At the r²SCAN+rVV10 level, Hg₄InAsSe₄ (R3m) shows a G-modulus of 15 GPa and an elastic modulus (E) of 41 GPa.
At the r²SCAN+U level, Gd2Mn2O7 (Fd-3m) shows a G-modulus of 114 GPa and an elastic modulus (E) of 287 GPa.
According to r2SCAN meta-GGA, Zr2Mn3Be14 (R-3m) has a G-modulus of 86 GPa and an elastic modulus (E) of 207 GPa.
At the r2SCAN meta-GGA level, Fe₃Pt (Fm3̄m) shows a G-modulus of 78 GPa and an elastic modulus (E) of 207 GPa.
According to r2SCAN meta-GGA, MnFe₂CoB₄ (Pm) has a G-modulus of 156 GPa and an elastic modulus (E) of 377 GPa.
At the r²SCAN+U+rVV10 level, cuprite Cu₂O shows a G-modulus of 4 GPa and an elastic modulus (E) of 11 GPa. As measured, Cu2O (Pn-3m) has a shear modulus of 10.35 GPa (Cu2O type, Hill average from single-crystal elastic constants, ultrasonic pulse) and a Young's modulus of 30.1 GPa.
At the r2SCAN meta-GGA level, CsAg₂Fe₃F₁₂ (P1) shows a G-modulus of 15 GPa and an elastic modulus (E) of 38 GPa.
According to r²SCAN+U, Ba3VO5 (I4/mcm) has a G-modulus of 35 GPa and an elastic modulus (E) of 92 GPa.